FeGeSi (space group Fmmm) (+3% biaxial strain in the (001) plane) was studied in TPSS, where its average DOS within approximately ±0.4 eV of the Fermi level equals 0.417 states/eV per atom and its largest on-site spin moment equals 1.252 μ_B.
Within r2SCAN+D3(BJ), Pt$_4$Se$_7$Te (space group Cm) (ε$_{biax}$ = -2.4% in the (001) plane) is found to have an average DOS within approximately ±0.4 eV of the Fermi level of 0.260 states/eV per atom, an energy difference ΔE with respect to the unstrained lattice of 8.255 meV atom⁻¹ and an average in-plane stress (σ$_{xx}$ + σ$_{yy}$)/2 (tensile > 0) of -2.590 GPa.
Within GGA-PBEsol, Fe$_9$Pt$_2$Pd (space group P4/mmm) is found to have an average DOS within approximately ±0.4 eV of the Fermi level of 1.109 states/eV per atom, a near-E$_F$ spin polarization of -53.49 % and a largest on-site spin moment of 2.743 μ_B.
NbWAl$_{10}$ (space group R-3) was studied in GGA-PBEsol, where its average DOS within approximately ±0.4 eV of the Fermi level equals 0.218 states/eV per atom.
Within rev-vdW-DF2, Si$_6$C$_5$Ge (space group P3m1) (remark: doubtful) is found to have an average DOS within approximately ±0.4 eV of the Fermi level of 0.153 states/eV per atom.
Within GGA-PBE, one-dimensional long-period superstructure PdCu3 (space group P4/mmm) (+5.4% shear strain between [001] and [100]) is found to have an average DOS within approximately ±0.4 eV of the Fermi level of 0.287 states/eV per atom.
Experiment gives LaMn2Ge2 (I4/mmm) an ordered moment of 3 μB (for Mn, 2 K, neutron diffraction). LaMn2Ge2 (space group I4/mmm) (spins alternating (110) planes) was studied in GGA-PBEsol, where its average DOS within approximately ±0.4 eV of the Fermi level equals 0.953 states/eV per atom, its near-E$_F$ spin polarization equals 1.14 %, its largest on-site spin moment equals 2.478 μ_B and its total energy relative to the ferromagnetically initialized calculation equals 118.8 meV per Mn atom.
Within LDA, CrTaN$_2$ (space group P4/mmm) (spin polarisation off) is found to have an average DOS within approximately ±0.4 eV of the Fermi level of 0.960 states/eV per atom and a total energy with respect to the ferromagnetically initialized calculation of 321.8 meV per Cr atom.